{"compound": "trigonal Y-Au-Mg-Sn compound Y2Au2MgSn", "space_group": "#156", "method": "DFT (LDA)", "V/N [Å³ per atom]": 22.2}
{"compound": "trigonal magnesium mercury zinc sulfide (MgHgZnS3)", "space_group": "#156", "system": "-2.4% biaxial strain in the (0001) plane", "method": "DFT-PBEsol", "V/N [Å³ per atom]": 21.7}
{"compound": "hexagonal hafnium zirconium nitride (HfZrN2)", "space_group": "#187", "system": "+0.5% uniaxial strain along [1-100]", "method": "PET-OMAD-S (machine-learned potential)", "V/N [Å³ per atom]": 11.6}
{"compound": "rhombohedral niobium tantalum carbide (Nb3TaC4)", "space_group": "#166", "method": "DFT-PBE", "V/N [Å³ per atom]": 11.3}
{"compound": "tetragonal hafnium lead oxide (HfPbO4)", "space_group": "#115", "system": "at 5 GPa", "method": "MACE-MPA-0 (machine-learned potential)", "V/N [Å³ per atom]": 11.7}
{"compound": "trigonal SnGe2Se3", "space_group": "#164", "method": "SevenNet-l3i5 (machine-learned potential)", "V/N [Å³ per atom]": 24.6}
{"compound": "fluorite-type nickel disilicide", "method": "DFT-PBEsol", "V/N [Å³ per atom]": 13.1, "lab value": "volume = 13.17 Å³/atom (diffraction)"}
{"compound": "trigonal scandium aluminum nitride (ScAlN2)", "space_group": "#156", "method": "DFT-PBEsol", "V/N [Å³ per atom]": 12.2}
{"compound": "cubic boron arsenide", "space_group": "#216", "method": "GFN1-xTB (tight binding)", "V/N [Å³ per atom]": 13.1, "lab value": "volume = 13.63 Å³/atom (diffraction)"}
{"compound": "MnP-type platinum monogermanide", "space_group": "#62", "system": "+1.6% biaxial strain in the (001) plane", "method": "MACE-MPA-0 (machine-learned potential)", "V/N [Å³ per atom]": 17.0, "lab value": "unstrained PtGe (Pnma): volume = 16.08 Å³/atom (diffraction)"}
{"compound": "FeB-type YPt", "space_group": "Pnma", "system": "+1.2% uniaxial strain along [001]", "method": "DFT-PBEsol", "V/N [Å³ per atom]": 21.5}
{"compound": "Al6N5P", "space_group": "Cm", "system": "-3% biaxial strain in the (001) plane", "method": "DFT-PBE", "V/N [Å³ per atom]": 11.6}
{"compound": "Mn2SeSO8", "space_group": "Amm2", "system": "spins alternating (100) planes", "method": "DFT-r2SCAN", "V/N [Å³ per atom]": 12.5}
{"compound": "orthorhombic lithium silver antimonide (Li2AgSb)", "space_group": "#63", "method": "PET-MAD-S 1.6 (machine-learned potential)", "V/N [Å³ per atom]": 20.7, "lab value": "Li2AgSb (F-43m): volume = 17.83 Å³/atom (diffraction)"}
{"compound": "monoclinic cuprous chromite", "space_group": "#12", "system": "+1% biaxial strain in the (001) plane", "method": "PET-OMat-S (machine-learned potential)", "remark": "doubtful", "V/N [Å³ per atom]": 11.7, "lab value": "unstrained CuCrO2 (R-3m): volume = 10.91 Å³/atom (diffraction)"}
{"compound": "orthorhombic strontium hafnium titanium oxide (Sr2HfTiO6)", "space_group": "#38", "system": "-0.8% biaxial strain in the (001) plane", "method": "MACE-MPA-0+D3(BJ) (machine-learned potential)", "V/N [Å³ per atom]": 13.0}